First-principles data

r2SCAN+D4 run on ZrMo7S16 [Cm, no. 8] finished: crystal density = 4.78 g/cm^3, signed distance to the hull of all other phases (positive above) = 66 meV atom⁻¹
BEEF-vdW, on RPBE's structures run on Ti7Sn4 [R-3m], (02-21) surface finished: Cl adsorption energy (BEEF-vdW) = -2.55 eV
hybrid DFT (HSE06) run on Ba3Sr4O7 [Immm, no. 71] finished: computed smallest direct band-gap energy Eg,dir = 3.85 eV, computed energy gap including spin-orbit interaction = 3.75 eV
r2SCAN+U run on Fe8O9 [P-1, no. 2], (20-3) face finished: adsorption energy of H2O at a cation site = -0.93 eV, adsorption energy of CO at a cation site = -0.38 eV
DFT (r2SCAN) run on Co8Si15P [F-43m, no. 216], ISPIN = 1 finished: computed band-gap energy = 0.00 eV
DFT (r2SCAN) run on Cs2MgCl4 [I4/mmm, no. 139], ISPIN = 1 finished: atomic volume = 31.5 Å³ per atom [measured: Cs2MgCl4 (Pnma): volume 34.72 Å³/atom (diffraction)]
r2SCAN+rVV10 run on La5Te7 [C2/m, no. 12], (101) face finished: workfunction = 4.04 eV
hybrid DFT (HSE06) run on Ag2MgSiS4 [I-42m, no. 121] finished: computed band-gap energy = 2.64 eV
DFT (r2SCAN) run on Pt2Ga2Al [P-3m1], interstitial Cl finished: V(host + one Cl atom) − V(host) = 16.5 Å^3, ΔM_tot of the cell on adding one Cl atom = 0.00 μ_B
HSEsol run on AgAlTe2 [I-42d] finished: computed band-gap energy = 2.09 eV [measured: band gap 2.27 eV (300 K, room-temperature measurement quoted from Tell et al.)]
DFT (r2SCAN) run on MnRh [Pm-3m, no. 221] finished: formation energy per atom = -0.42 eV atom⁻¹
DFT (r2SCAN) run on Ba2LuBiO6 [R-3, no. 148] finished: computed band-gap energy = 2.28 eV
r2SCAN+rVV10 run on ReO2F3 [Cmce, no. 64], (011) face finished: E_surf = 0.12 J/m^2
DFT (r2SCAN) run on DyCd4 [Imma] finished: mean formation energy of a set of vacancies = 0.79 eV
hybrid DFT (HSE06) run on MgTiN2 [P6_3/mmc, no. 194] finished: computed smallest direct band-gap energy Eg,dir = 2.04 eV
r2SCAN+rVV10 run on Ag2HgSnTe2S2 [C2, no. 5] finished: compression modulus = 43 GPa
DFT (r2SCAN) run on BaSbF5 [Pbcm, no. 57] finished: atomic volume = 17.6 Å³ per atom [measured: volume 17.44 Å³/atom (diffraction)]
DFT (r2SCAN) run on M-YTaO4 [C2/c] finished: formation energy per atom = -3.56 eV atom⁻¹ [measured: formation enthalpy -2067 kJ/mol, or -3.571 eV/atom (powder, 298 K, oxide melt solution calorimetry)]
DFT (r2SCAN) run on BiGa15N16 [Im-3m], (411) surface (remark: perhaps lowered by a distortion) finished: E_surf = 0.87 J/m^2
r2SCAN+rVV10 run on Y4C7 [P2_1/c, no. 14] finished: formation energy per atom = -0.47 eV atom⁻¹
DFT (r2SCAN) run on YIn(AsO4)2 [I-4m2, no. 119] finished: formation energy per atom = -2.08 eV atom⁻¹
DFT (r2SCAN) run on CaPd4Ga6 [P-6m2, no. 187] finished: net spin moment = 0.00 μB per atom
DFT (r2SCAN) run on CePd2Al2 [P4/nmm, no. 129] finished: atomic volume = 19.3 Å³ per atom [measured: volume 19.09 Å³/atom (293 K, diffraction)]
DFT (r2SCAN) run on Nd2MgZrO6 [P2_1/c, no. 14], (10-1) face finished: E_surf = 1.50 J/m^2